Computed values

* InTe (indium monotelluride) [P63/mmc]: r2SCAN+rVV10 formation enthalpy -0.44 eV atom⁻¹; vs experimental value: InTe (I4/mcm): formation enthalpy = -71.2 kJ/mol (298.15 K, direct synthesis in a calorimetric bomb)
* RuFe2Ni [P4/mmm]: MACE-MPA-0 (machine-learned potential) (remark: doubtful: the cell is unstable against strain in DFT) stiffness matrix element C11 199.7 GPa, stiffness matrix element C12 202.0 GPa, stiffness matrix element C13 141.9 GPa, stiffness matrix element C33 227.4 GPa, stiffness matrix element C44 120.8 GPa
* 4H-tin disulfide, nanosheet, 4 layers: rSCAN electron affinity χ 5.34 eV; vs experimental value: SnS2 (P-3m1): electron affinity = 4.16 eV (single crystal, 300 K, slight surface contamination, possible band bending, XPS and IPES)
* FeTeS(100) surface [Pmn21], 7.2 Å film: PBEsol (remark: doubtful) avg. NN distance r_NN 2.222 angstrom, distance between the top and bottom atomic planes of the slab 5.786 angstrom, smallest interatomic separation 2.093 angstrom